* WMoN in P2/m, strained +4.5% in shear between [010] and [100]: DFT-PBE near-Fermi-level density of states (DOS, window half-width ≈ 0.2 eV) 0.586 states/eV per atom, total energy per atom referenced to zero strain 7.675 meV atom⁻¹, stress in shear 4.602 GPa
* TiNbSi$_4$ in F222, +1.5% [001] uniaxial strain: DFT-PBEsol (remark: doubtful) total energy per atom referenced to zero strain 4.060 meV atom⁻¹
* TiSiTaC$_3$ in C222$_1$: DFT-PBE volume per atom 12.6 Å³ per atom
* In$_3$Ga$_2$P$_2$As$_3$ in R3m, (0001) plane strained biaxially by -0.5%: DFT-PBEsol volume per atom 24.7 Å³ per atom
* Hg$_2$ZnS$_2$Se in P3m1: DFT-PBE (remark: doubtful) c 10.35 angstrom
* Ga$_3$AlN$_4$ in P3m1: HSE06@PBE calculated lowest direct bandgap 3.841 eV [experiment: Ga3AlN4 (alloy, P63mc): band gap = 3.95 eV (film, 106 nm, 300 K, spectroscopic ellipsometry)]
* Sr$_2$ZrRuO$_6$ in P4/mmm: SevenNet-0 (machine-learned potential) (remark: not the ground state) volume per atom 13.8 Å³ per atom
* Mg$_6$ZnO$_7$ in R$\bar{3}$m, -1.6% [0001] uniaxial strain: rigid-ion Morse (force field) total energy per atom referenced to zero strain 2.015 meV atom⁻¹, σ (uniaxial, tension positive) -4.217 GPa
* CuInBr4 in P3m1: r2SCAN+D4 magnetic moment 0.10 μB/atom
* Fe2Co2PtNi3 in P4mm: MACE-MPA-0 (machine-learned potential) volume per atom 11.9 Å³ per atom
* SnGeO$_4$ in Pmn2$_1$, +1.5% [100] uniaxial strain: DFT-PBE volume per atom 11.1 Å³ per atom
* SnGeSeTe, 2D slab, uniaxial strain of +3% parallel to the shortest primitive vector: HSE06@PBE calculated lowest direct bandgap 1.125 eV
* alpha-SnCN$_2$H$_5$I$_3$ in Amm2: HSE06@PBE calculated lowest direct bandgap 0.901 eV
* MgCdHgSe$_3$ in P3m1: DFT-r2SCAN volume per atom 28.2 Å³ per atom
* SiGe in Pmma, (010) plane strained biaxially by +1%: DFT-PBEsol total energy per atom referenced to zero strain 2.480 meV atom⁻¹, average in-plane stress (tensile positive) 1.812 GPa
* CoPdMn in P-3m1: MACE-MPA-0 (machine-learned potential) (remark: not the ground state) stiffness matrix element C44 58.67 GPa, Poisson's ratio (Voigt–Reuss–Hill average) 0.277, polycrystalline longitudinal sound velocity 4.722 km s⁻¹, polycrystalline shear wave velocity 2.622 km s⁻¹, Debye temperature from elastic constants 365.1 K
* ZrTi3Si4 in Cc, +1.5% biaxial strain in the (001) plane: DFT-PBE longest Ti–neighbour distance in the first coordination sphere 2.879 angstrom, out-of-plane strain ε$_⊥$ for the (001) orientation -0.756 %
* TiSiC$_2$ in P3m1, -1.6% [1$\bar{1}$00] uniaxial strain: DFT-r2SCAN calculated lowest direct bandgap 1.147 eV
* Cd$_2$BiBr in P$\bar{6}$m2: DFT-PBE D$_{calc}$ 6.984 g cm⁻³, ⟨d$_{NN}$⟩ 3.094 angstrom, a 4.310 angstrom, c 7.591 angstrom, mean bond length between the Cd site and its 7 nearest neighbours 3.192 angstrom
* ZrTiSi$_2$ in Pmc2$_1$, +1% [001] uniaxial strain: DFT-r2SCAN near-Fermi-level density of states (DOS, window half-width ≈ 0.2 eV) 0.279 states/eV per atom, total energy per atom referenced to zero strain 0.875 meV atom⁻¹, σ (uniaxial, tension positive) 1.752 GPa
* KLuCo$_2$F$_8$ in I422: PBE+U largest single-site spin moment (m$_{max}$) 2.790 Bohr magnetons
* FeNiZnSn in P4mm: DFT-PBEsol near-Fermi-level density of states (DOS, window half-width ≈ 0.2 eV) 0.772 states/eV per atom, Fermi-surface average of v$_F$ 2.866 10⁵ m/s, spin polarization P close to the Fermi level -53.00 %, largest single-site spin moment (m$_{max}$) 2.461 Bohr magnetons
* VPt2Si3 in Pmc21: DFT-PBEsol (remark: doubtful: it includes the strain energy of another functional's geometry) formation enthalpy -0.69 eV/atom
* calcium fluoride (CaF$_2$) in Pmc2$_1$, strained +2.25% in shear between [100] and [010]: DFT-PBE total energy per atom referenced to zero strain 0.346 meV atom⁻¹, stress in shear 0.316 GPa
* TaNbCN in Pmm2, +2% [010] uniaxial strain: DFT-PBE a 2.998 angstrom, cell length b 5.862 angstrom, c 5.189 angstrom, D$_{calc}$ 10.92 g cm⁻³, ⟨d$_{NN}$⟩ 2.249 angstrom, shortest N–X distance (X in the first shell) 2.233 angstrom
* CdZnTe$_2$ in I$\bar{4}$2d: DFT-r2SCAN total energy with respect to the P$\bar{4}$m2 structure -9.16 meV atom⁻¹
* ZrHfO$_4$ in I$\bar{4}$m2, +3% equibiaxial strain in (001), other strain components zero: PET-MAD-S 1.6 (machine-learned potential) total energy per atom referenced to zero strain 32.73 meV atom⁻¹, average in-plane stress (tensile positive) 11.50 GPa
* MnGa2O4 in Fd-3m, +3% uniaxial strain along [110]: DFT-PBEsol (remark: doubtful) orientationally averaged effective hole mass (harmonic average) 1.837 mₑ
* InGaTe$_2$ in I222, (001) plane strained biaxially by -3%: PET-MAD-S 1.6 (machine-learned potential) lowest q = 0 optical phonon frequency ν$_{opt}$ (minus sign if imaginary) -44.61 1/cm
* Sn$_2$Si$_4$CGe$_5$ in P1, strained +3% in shear between [001] and [010]: DFT-PBE (remark: doubtful: it relaxed to a cell whose proportions differ from the given one's by over 8%) total energy per atom referenced to zero strain 2.949 meV atom⁻¹, stress in shear 1.450 GPa
* MgZn$_3$O$_4$ in P1, Cm atomic arrangement with 42% mixed pairs: rigid-ion Morse (force field) volume per atom 11.7 Å³ per atom
* ZrTiSe4 in P-4m2, at 1 GPa: DFT-PBEsol volume per atom 21.7 Å³ per atom [experiment: ZrTiSe4 (P2/m) at ambient pressure: volume = 23.13 Å³/atom (diffraction)]